Simulation summary

Crystal, Symmetry, System, Functional, Remark, Ionization energy [eV], experimental value
LuO3Sc, -, "(001)-cut slab, around 12 Å in thickness, indices relative to the ordered structure's axes", revTPSS, -, 6.1, -
(11-20)-oriented AlGa2P3 surface, "P3m1, trigonal", 3.9 Å thick film, PBE, -, 5.7, -
rutile TiO2, P42/mnm, "(110) surface, 6.5 Å film", PBEsol+U, -, 7.4, ionisation energy = 8.2 eV ((110) face)
AlBN2, -, "(11-20)-cut slab, parent-cubic {110} orientation, thickness of about 8 Å, with replacement of the outermost aluminum by antimony", PBEsol, -, 5.2, -
(11-20)-oriented CSc2Se surface, "P3m1, trigonal", 5.7 Å thick film, PBE, -, 3.7, -
(110)-oriented zinc-blende cadmium telluride surface, -, 7.0 Å thick film, PW91, -, 5.3, "ionisation energy = 5.79 eV (single crystal, (110) face, 1x1 surface)"
(001)-oriented InO3Sc surface, "C2/m, monoclinic", 13.1 Å thick film, AM05, -, 6.4, -
(001)-oriented rock-salt strontium oxide surface, -, 10.4 Å thick film, PBE, -, 3.6, -
NiAs-type MgTe, P63/mmc, "(10-10) surface, 18.3 Å film", LDA, -, 5.8, -
(001)-oriented scheelite-type zirconium silicate surface, -, 7.8 Å thick film, PBE, -, 7.5, -
(110)-oriented zinc-blende ZnS surface, -, 11.4 Å thick film, HSE06, -, 6.8, "ionisation energy = 7.5 eV ((110) face, photoemission)"
ordered Sc2Se0.5S2.5, -, "V_{S}[0] (site 3 of 5) in a sheet, 30 atoms per supercell", r2SCAN+D3(BJ)-ATM, doubtful, 5.1, -